Compound; Space group; measured; Method; Volume per atom [Å³/atom]
Lu2Sc2Hf3O12; P-1; -; r²SCAN; 12
CsIr2As2; I4/mmm; -; r²SCAN; 24
TiO (titanium monoxide); P6_3/mmc; TiO (Fm-3m): volume = 9.89 Å³/atom (diffraction); r2SCAN+U; 10
TlSbSe2; Fd-3m; TlSbSe2 (Cmmm): volume = 28.21 Å³/atom (diffraction); r2SCAN+rVV10; 28